First-principles data

We ran DFT-r2SCAN on fergusonite YNbO4 [C2/c] and found that its shear modulus is 63 GPa and its Young's modulus E is 166 GPa.
When rutile SnO2 [P42/mnm] is calculated with DFT-r2SCAN, the volume is 12 Å3/atom. In the lab, SnO2 (P42/mnm) shows a volume of 11.97 Å³/atom (diffraction).
We ran DFT-r2SCAN on Mg2RuH6 [Fm-3m] and found that its net magnetization is 0.0 μB/atom.
When paraelectric LiTaO3 is calculated with r²SCAN+U, the B_0 is 165 GPa. Experiment gives LiTaO3 (trigonal, R3c) a bulk modulus of 126.36 GPa (298 K, adiabatic, Hill average of single-crystal elastic constants).
When Sc3NiGe2 [Pnma] is calculated with PBEsol+DMFT at 600 K with a fixed double counting, paramagnetic, the E_g (DMFT, paramagnetic) is 0.0 eV, the ratio of the DMFT effective mass to the band mass is 1.03, the Sommerfeld coefficient γ per formula unit from DMFT is 7.7 mJ/(mol K²), the largest instantaneous local magnetic moment along one axis from DMFT is 1.00 μB and the largest long-lived local moment along one axis in paramagnetic DMFT is 0.04 μB.
We ran DFT-PBEsol on La3Si2 [P4/mbm] and found that its E_f is -0.7 eV atom⁻¹.
We ran DFT-r2SCAN on RaSiN2 [Cmce] and found that its B_0 is 95 GPa.
When Sc6Ga2N [Fm-3m] is calculated with DFT-r2SCAN, the volume is 19 Å3/atom.
We ran DFT-r2SCAN on wolframite-type GaTaO4 and found that its B_0 is 224 GPa.
We ran DFT-r2SCAN on the (101) face of Hf2Ni [I4/mcm] (no spin) and found that its work function Φ is 3.7 eV.
When Na3CoF6 [P2_1/c] is calculated with r²SCAN+rVV10, the shear modulus is 32 GPa and the Young's modulus E is 82 GPa.
When TaAlB [Cmcm] is calculated with DFT-r2SCAN, the net magnetization is 0.0 μB/atom.
When Fe2AlB2 MAB phase is calculated with DFT-r2SCAN, the shear modulus is 157 GPa and the Young's modulus E is 383 GPa. Experiment gives it a shear modulus of 107.7 GPa (298 K, mechanical resonance) and a Young's modulus of 264.5 GPa (298 K, mechanical resonance).
When SrLa2O4 [Fd-3m] is calculated with DFT-HSE06, the E_f is -3.3 eV atom⁻¹.
When Ti4MoCo [P3m1] is calculated with DFT-r2SCAN, the net magnetization is 0.3 μB/atom.
We ran DFT-r2SCAN on SrWN3 [P1] and found that its net magnetization is 0.0 μB/atom.
We ran DFT-r2SCAN on the (001) face of Mn5SiB2 [I4/mcm] and found that its work function Φ is 4.6 eV.
We ran r²SCAN+rVV10 on AgZnInTe3 [C222_1] and found that its net magnetization is 0.0 μB/atom.
We ran r²SCAN+rVV10 on the (012) face of S2N2 [P2_1/c] and found that its surface energy γ is 0.2 J/m^2.
We ran r²SCAN+rVV10 on ZnAl2GeN4 [I-42m] and found that its net magnetization is 0.0 μB/atom.
When α-cristobalite GeO2 [P41212] is calculated with DFT-r2SCAN, the volume is 15 Å3/atom. In experiments on GeO2 (P42/mnm), the volume is 9.26 Å³/atom (diffraction).
We ran DD-r²SCANH with spin-orbit coupling on AlGeO3 [P-31m] and found that its calculated energy band gap is 6.7 eV.
When Li2MnWO6 [R3] is calculated with r²SCAN+U, the crystal density is 6.13 g/cm3 and the formation energy ΔE_cp relative to the most competing phases is 55 meV per atom.
When Sr2Nb2O7 [Cmcm] is calculated with DFT-r2SCAN, the E_f is -3.2 eV atom⁻¹.